[HSE06] AlTaO4 (P2/c): theoretical band gap = 5.4 eV
[r²SCAN0] Al15O48PdY16 (P-1): theoretical band gap = 3.5 eV
[r2SCAN] Al5N8Ti3 (R-3m): theoretical band gap = 0.0 eV
[HSE06] BrClTe (P21/c): theoretical band gap = 1.1 eV
[HSE06] O8W2Zr (P213): theoretical band gap = 5.2 eV; vs expt.: band gap 4.0 eV (powder)
[HSEsol] As3In5Se3 (Cm): theoretical band gap = 1.0 eV
[r2SCAN] Ba3Pt7B2 (R-3m): theoretical band gap = 0.0 eV
[HSE06] NdSbO4 (P21/c) (remark: 4f levels left out): theoretical band gap = 4.1 eV
[an optimally tuned hybrid with spin-orbit coupling] BeN4Si2Zn (I-4): theoretical band gap = 5.5 eV
[r2SCAN] BiHoO6Ra2 (Fm-3m) (remark: 4f levels left out): theoretical band gap = 2.4 eV
[MS2] LaMg5Pd2 (Immm): theoretical band gap = 0.0 eV
[G0W0 with spin-orbit coupling] Al2S2Se (Cc): theoretical band gap = 3.9 eV
[DD-RSH-CAM] AgS2Tm (I41md) (remark: 4f levels left out): theoretical band gap = 2.3 eV
[HSE06] BiMg2O6V (Cmcm): theoretical band gap = 4.7 eV
[HSE06] AlCdSSb (R3m): theoretical band gap = 1.1 eV
[r2SCAN] As3Ni5Sr (Cmcm): theoretical band gap = 0.0 eV; vs expt.: band gap 0 eV (a metal, no gap)